Simulation summary

| crystal | symmetry | system | method | remark | result | expt. |
|---|---|---|---|---|---|---|
| α-AuO$_{2}$F$_{6}$ | - | pressurized to 4 GPa | B3LYP | - | max. atomic spin moment m$_{s}$ 0.323 μB | - |
| ZnSnSb2 | I-42d | +1.5% biaxial strain in the (110) plane, other dimensions held | HSE06 | - | calculated electronic band gap 0.3 eV | unstrained ZnSnSb2 (chalcopyrite, I-42d): band gap 0.4 eV |
| W$_{4}$Se$_{5}$STe$_{2}$ | P1, #1 | - | HISS | doubtful: it includes the strain energy of another functional's geometry | alloy formation enthalpy from the Cm parent compounds W$_{2}$S$_{3}$Te and W$_{2}$Se$_{3}$Te 3.355 meV/atom | - |
| Mg$_{3}$Cd$_{2}$ZnTe$_{6}$ | P$\bar{4}$m2, #115 | - | SCAN0 | - | calculated electronic band gap 3.2 eV | - |
| AgAlS$_{2}$ | P3m1, #156 | - | HSE06 | - | calculated electronic band gap 2.9 eV | AgAlS2 (I-42d): band gap 3.13 eV (single crystal, room-temperature gap) |
| InGa$_{5}$P$_{3}$Sb$_{3}$ | P3m1, #156 | - | PBEsol | - | K$_{0}$ 60 GPa | - |
| CaHgF$_{4}$ | P4/mmm, #123 | - | PBEsol | - | volume per atom 14 Å3/atom | - |
| Sb$_{8}$Te$_{5}$S$_{7}$ | Pm, #6 | - | r2SCAN+D3(BJ) | - | heat of formation -0.2 eV atom⁻¹ | - |